r²SCAN+rVV10 run on tetragonal Si2CO2 [I-4m2, no. 119] (remark: doubtful: it includes the strain energy of another functional's geometry) finished: ΔH_f = -1.76 eV/atom
PET-OMAD-S (machine-learned potential) run on monoclinic Ge4SnSiN8 [Pm, no. 6] finished: ΔH_f = -0.25 eV/atom
r2SCAN run on Li2CO3 [C2/m] finished: ΔH_f = -1.94 eV/atom [observed: Li2CO3 (C2/c): formation enthalpy -2.1 eV/atom (thermochemical compilation)]
PBEsol run on HfSi2O6 [C2] finished: ΔH_f = -3.03 eV/atom
PBEsol run on monoclinic Sn2TiO6 [C2, no. 5] finished: ΔH_f = -2.10 eV/atom
PBEsol run on monoclinic GaSc2PO7 [Cm, no. 8] (remark: doubtful: it includes the strain energy of another functional's geometry) finished: ΔH_f = -2.83 eV/atom
PBE run on monoclinic ZrHfSr2S4O2 [C2/m, no. 12] (remark: doubtful: it includes the strain energy of another functional's geometry) finished: ΔH_f = -2.27 eV/atom
LDA run on Sn4Si4C5Ge3 [Pm] (remark: doubtful: it includes the strain energy of another functional's geometry) finished: ΔH_f = 0.54 eV/atom
PBE run on Nb3SnS8, sheet (remark: doubtful: it includes the strain energy of another functional's geometry) finished: ΔH_f = -0.80 eV/atom
PBE run on Ta2VC3 [Immm] (remark: doubtful: it includes the strain energy of another functional's geometry) finished: ΔH_f = -0.56 eV/atom
PET-MAD-S 1.6 (machine-learned potential) run on monoclinic SnGe2 [Cm, no. 8] finished: ΔH_f = 0.04 eV/atom
LDA run on CaCo2S4 [Fd-3m] finished: ΔH_f = -0.88 eV/atom
LDA run on monoclinic AlInSeTe [Pm, no. 6] (remark: doubtful: it includes the strain energy of another functional's geometry) finished: ΔH_f = -0.43 eV/atom
PBEsol run on C49 TiSi2 (remark: doubtful: it includes the strain energy of another functional's geometry) finished: ΔH_f = -0.67 eV/atom [observed: TiSi2 (Fddd): formation enthalpy -171 kJ/mol (solute-solvent drop calorimetry)]
PET-OMAD-S (machine-learned potential) run on TiIrSi2 [P21/m] finished: ΔH_f = -0.71 eV/atom
PBE+D3(BJ) run on monoclinic SnHfS4 [C2/m, no. 12] finished: ΔH_f = -1.07 eV/atom